First-principles data

Q: What does HSE06 give for InGaN$_2$ (P$\bar{4}$m2, tetragonal) (biaxially strained by +1% in the (100) plane)?
A: The calculated direct gap E$_g$,dir is 1.253 eV.
When In0.5Ga0.5N (alloy, wurtzite, P63mc) is measured, the band gap is 1.75 eV (film, 295 K, optical absorption).